Formula; Space group; Functional; Calculated energy gap [eV]; measured
Hf2O3; P42/nmc; HSE06; 0.00; -
Cu2GaGe; Cmcm; r2SCAN; 0.00; -
SiO2; I-43m; r²SCAN0; 8.69; SiO2 (amorphous, fused silica): band gap 9.0 eV (298 K)
PbHfO4; P2/c; HSE06; 3.18; -
vanadium monoxide (VO); Pmmn; HSE06; 3.32; -
SrLa2Fe2O7; I4mm; r²SCAN+U; 2.68; -
bismuth nickelate (BiNiO3); R3; HSE06; 1.52; BiNiO3 (triclinic distorted perovskite, P-1): band gap 1.1 eV (powder, soft X-ray emission and absorption)
MgSn5N4; P-3m1; r²SCAN+rVV10; 0.00; -